Calculated properties

the study of a defect in DD-RSH-CAM (with r2SCAN's lattice and size correction) predicts that Al substituting for Si in HP3-silicon disulfide has a DD-RSH-CAM donor transition level below the conduction band minimum of 3.83 eV, a DD-RSH-CAM acceptor ionisation energy of the defect, measured from the valence band edge of 1.17 eV and a DD-RSH-CAM energy separation between the deepest defect level and the nearer of the VBM and CBM of 1.17 eV.
hybrid DFT (HSE06) predicts that KGd2CuSe4 (space group Cmcm) has a theoretical min. direct gap of 1.86 eV.
r2SCAN+U gives Mn16SbO31 (space group Cm) a ρ of 5.21 g/cm3, an energy above the convex hull of competing phases of 124 meV per atom and a N(EF) of 0.12 per eV per atom.
r2SCAN+rVV10 gives ordered MgTe0.75Se0.25 (space group I-42m) a bulk modulus B of 41 GPa.
HSE06, as a correction to r2SCAN+rVV10 predicts that sodium aluminate(100) surface (space group Pna21) (remark: about 0.5 eV less on a face of like energy) has an ionization energy (HSE06) of 7.17 eV and an E_vac − E_CBM (HSE06, most stable face) of 1.43 eV.
DFT (r2SCAN) gives RbRe3As2 (space group C2/m) a theoretical band-gap energy of 0.00 eV.
DFT (r2SCAN) gives K2CuVSe4 (space group Fddd) an enthalpy of formation of -1.06 eV per atom.
an optimally tuned hybrid (PBE-based) predicts that chalcopyrite MgSnAs2 (space group I-42d) has an optimally tuned αSR of 27.1 % and a mean-square spread of the Wannier orbital chosen for optimal tuning of 3.12 Å².
RPBE gives cubic Laves phase LaNi2 (remark: +3.50 eV on another face) a carbon adsorption energy minus oxygen adsorption energy calculated with the RPBE functional of 3.212 eV.
DFT (r2SCAN) predicts that Gd15Bi16InO48 (space group R3) (remark: the magnetic order is undecided) has a site magnetic moment (max.) of 6.85 μ_B, a μ_0M_s of 0.06 T and an E(lowest non-FM order) − E(FM) of -3 meV per magnetic atom.
DFT (r2SCAN) gives the (201) surface of Ti3Rh5 (space group Pbam) (remark: on (201), with the saddle 0.69 eV below the gas) an Ea(H2O(g) dissociative adsorption, r2SCAN) of 0.00 eV.
DFT-PBEsol predicts that platinum monoboride(10-17) surface (space group R-3m) has a workfunction of 4.37 eV.
hybrid DFT (HSE06) predicts that RaSr3Zr4O12 (space group I4mm) has a theoretical Eg^SOC of 4.79 eV.
DFT (r2SCAN) gives ZnGa4P4S (space group R3m) a bulk modulus B of 85 GPa.
DFT (r2SCAN) predicts that ZrV47N24 (space group Cm) has a net magnetic moment μ of 0.00 μB/atom.
r2SCAN+rVV10 predicts that AgHg2InS4 (space group I-42m) has an atomic volume of 24.9 Å3/atom.
DFT (r2SCAN) gives the (100) surface of Sc2AgSi2 (space group P4/mbm) a surface energy γ of 1.54 J/m².
In experiments on GaN (P63mc), the volume is 11.52 Å³/atom (diffraction). DFT (r2SCAN) gives wurtzite GaN (space group P63mc) an atomic volume of 11.4 Å3/atom.
the study of doping limits (r2SCAN+rVV10, against HSE06's band edges) predicts that ZnInAlS4 (space group P21/m) has an EF − EV at the p-type doping limit of 1.34 eV, an n-type doping limit below the conduction band minimum of 0.72 eV and a minimum of the electron and hole doping limits of 0.72 eV.
derived from HSE06+D3, and from the study of doping limits (r2SCAN, against HSE06's band edges) gives chalcopyrite-type zinc germanium phosphide a separation of the n-type and p-type Fermi-level pinning energies of 1.79 eV.
DFT (r2SCAN) gives LaCu4Ag (space group Cmmm) an atomic volume of 16.6 Å3/atom.
DFT (r2SCAN) predicts that Zr2Ni3Al5 (space group R3m) (remark: the magnetic order is undecided) has a net magnetic moment μ of 0.01 μB/atom.
an independent-particle absorption spectrum (r2SCAN, shifted to HSE06's gap) gives KInO2 (space group R-3m) (gap: HSE06, wavelength: 589, thickness: 500) a theoretical absorption onset relative to the band gap of 0.39 eV, a n at 589 nm of 1.90 and a Δn at 589 nm of 0.081.
DFT (r2SCAN) predicts that GdPdAl (space group P-62m) (remark: the magnetic order is undecided) has a net magnetic moment μ of 2.46 μB/atom.
DFT (r2SCAN) gives 5H-BaVO3 a bulk modulus B of 121 GPa.
DFT (r2SCAN) gives kesterite-type copper magnesium tin selenide(101) surface a surface energy γ of 0.44 J/m².
In experiments on InTaO4 (P2/c), the volume is 11.98 Å³/atom (diffraction). DFT (r2SCAN) gives InTaO4 (space group C2/c) an atomic volume of 11.7 Å3/atom.
DFT (r2SCAN) gives Mg4PdGa (space group I422) a ρ of 3.95 g/cm3, an energy above the convex hull of competing phases of -8 meV per atom, an atomization energy per atom of 2.66 eV per atom and a N(EF) of 0.31 per eV per atom.
RPBE gives MgPd2Sn2(010) surface (space group Pmmn) a RPBE molecular adsorption energy of CO2 of -0.65 eV.
DFT (r2SCAN) gives Zr4AgN2 (space group Cmcm) a bulk modulus B of 173 GPa.
r2SCAN+rVV10 predicts that 1T-germanium disulfide(0001) surface (space group P-3m1) has an IP of 6.70 eV.
DFT (r2SCAN) gives Fe5Ni3 (space group P4/mmm) a Wulff-averaged surface energy of 2.45 J/m², a proportion of the equilibrium particle surface occupied by the dominant facet type of 42 %, a particle flatness (Wulff model) of 1, an elongation of the equilibrium morphology of 1, a particle sphericity from the Wulff construction of 0.95 and a ΔEf (5 nm particle) of 0.155 eV per atom.